DFT results

Hf$_{36}$SnSi$_{17}$C$_{18}$ (space group P$\bar{6}$m2) by PBEsol → energy of formation -0.8 eV/atom
InTi$_{4}$N$_{3}$ (space group P6$_{3}$/mmc), face: (0 0 1) by r2SCAN → surface energy of the lowest termination of (001) 1.05 J/m², work function of the lowest termination of (001) 3.84 eV
Ta5W3 (space group P4/mmm), (214) surface by r2SCAN → surface energy 3.3 J/m2
Ba$_{2}$TaN$_{3}$ (space group C2/c) by r2SCAN → energy of formation -1.3 eV/atom
Ca2Zn6Al (space group P-3m1) by r2SCAN+rVV10 → elongation of the equilibrium shape 1.18, flatness of the equilibrium shape 1, share of the equilibrium shape on its main form of face 37 %, mean surface energy of the equilibrium shape 1.02 J/m², formation energy of a 5 nm particle -0.102 eV per atom, sphericity of the equilibrium shape 0.95
MgNb3O8 (space group Cm) by r2SCAN → energy of formation -2.9 eV/atom
marokite (CaMn$_{2}$O$_{4}$) by r2SCAN+U → volume 11 Å³/atom; vs observed: volume = 10.82 Å³/atom (20 K, diffraction)
InSb$_{15}$Br$_{48}$(13$\bar{1}$) surface (space group Cm) by r2SCAN+rVV10 → surface energy 0.2 J/m2
Nb$_{5}$N$_{6}$ (space group P6$_{3}$/mcm), dilute Os solute by r2SCAN → heat of solution of Os 1.96 eV, heat of solution of Os at saturation 1.96 eV, change of volume by one atom of Os -1.0 Å³
Zr$_{5}$As$_{2}$Te$_{4}$ (space group C2/m) by r2SCAN → bulk modulus 75 GPa
ZrAl$_{31}$Bi$_{16}$Sb$_{16}$(11$\bar{1}$) surface (space group C2) by r2SCAN+rVV10 → surface energy 0.6 J/m2
Ni7Si (space group Fm-3m) by r2SCAN → largest atomic moment 0.87 μB, magnetisation 0.51 T, size of the spin polarisation at Fermi level 64 %, lead of parallel spins over the best other order 32 meV per magnetic atom